Simulation summary

At the LDA level, MoRu (P-6m2) (+2.4% biaxial strain in the (0001) plane) shows a calculated VBM–CBM gap of 0.00 eV. Experimentally, unstrained Mo0.5Ru0.5 (alloy) has a band gap of 0 eV (a metal, no gap). At the PBEsol level, Ti₂Nb₃N₅ (R3̄m) shows a calculated VBM–CBM gap of 0.00 eV. According to rev-vdW-DF2, gamma-GeTe has a calculated VBM–CBM gap of 0.42 eV. Measurements on GeTe (amorphous) find an optical gap of 0.7 eV (298 K, Tauc extrapolation, optical absorption). According to PW91, CaPbTi₂O₆ (P4/mmm) has a calculated VBM–CBM gap of 1.98 eV. According to PBE0, InAlN₂ (P3m1) (+1% (0001) biaxial strain) has a calculated VBM–CBM gap of 2.63 eV. As measured, Al0.5In0.5N (alloy, wurtzite, P63mc) has an optical gap of 2.56 eV (film, sputtered on sapphire, degenerate n-type 10^20-10^21 cm-3, Burstein-Moss shifted). According to r2SCAN, Mg₃CTe (Pm3̄m) has a calculated VBM–CBM gap of 1.18 eV. At the PBE level, La2YAlO6 (R-3) shows a calculated VBM–CBM gap of 4.25 eV. At the r2SCAN level, Rh (Fm-3m) (at 6 GPa) shows a calculated VBM–CBM gap of 0.00 eV. In the lab, Rh (Fm-3m) at ambient pressure shows a band gap of 0 eV (a metal, no gap). According to HSE06@PBE, W2SSe3 (P3m1) (-3.6% biaxial strain in the (0001) plane) (remark: doubtful: the step to a band edge, which was taken from another method's bands, may not hold here) has a calculated VBM–CBM gap of 1.39 eV. At the LDA level, Y₂Sc₅N₇ (R3̄m) (-0.75% (0001) biaxial strain) shows a calculated VBM–CBM gap of 0.00 eV. According to PBEsol, rhombohedral Sb (R3̄m) (+2% (0001) biaxial strain, out-of-plane dimension fixed) has a calculated VBM–CBM gap of 0.00 eV. Experimentally, unstrained Sb (amorphous) has a band gap of 0.1 eV. According to HSE06@PBE, WN₂ (P6₃/mmc) has a calculated VBM–CBM gap of 1.95 eV.